First-principles data

When ordered LiTa₀.₅Nb₀.₅S₃ (R3, No. 146) (+1% isotropic strain within the (0001) plane) is calculated with PET-OMat-S (machine-learned potential), the average volume per atom is 20.0 A^3/atom. When NbSiAs (P4/nmm) is calculated with PBEsol, the average volume per atom is 15.8 A^3/atom. Measurements on it find a volume of 16.04 Å³/atom (diffraction). We ran PET-OMAD-S (machine-learned potential) on In₂Sc₅N₇ (Immm, No. 71) and found that its average volume per atom is 11.5 A^3/atom. We ran PBE on CrWN₂ (P3m1, No. 156) (remark: doubtful) and found that its average volume per atom is 9.3 A^3/atom. We ran SevenNet-0 (machine-learned potential) on tetragonal perovskite TiPbO₃ (-0.75% uniaxial deformation along [110]) and found that its average volume per atom is 14.3 A^3/atom. As measured, unstrained TiPbO3 (P4mm) has a volume of 12.62 Å³/atom (298 K, diffraction). When SnCdSi₂O₆ (C2/c, No. 15) (-2.4% isotropic strain within the (001) plane) is calculated with r²SCAN, the average volume per atom is 12.4 A^3/atom. When rock salt ScC is calculated with PBE, the average volume per atom is 12.8 A^3/atom. We ran PBE+U on Ga₄PtEu (P2₁/m, No. 11) and found that its average volume per atom is 19.7 A^3/atom. When MoW₂O₉ (Cmmm, No. 65) (-1.5% uniaxial deformation along [010]) is calculated with PBEsol, the average volume per atom is 14.9 A^3/atom. When BiLaO₃ (R3c, No. 161) (-1% uniaxial deformation along [0001]) is calculated with SevenNet-l3i5+D3(BJ) (machine-learned potential), the average volume per atom is 16.8 A^3/atom. We ran PET-OMat-S (machine-learned potential) on VTiO₄ (I4̄m2, No. 119) and found that its average volume per atom is 11.6 A^3/atom. We ran PBE on HgTe (P3221) (+0.75% biaxial strain in the (0001) plane) and found that its average volume per atom is 33.4 A^3/atom. In experiments on unstrained HgTe (F-43m), the volume is 34.01 Å³/atom (diffraction).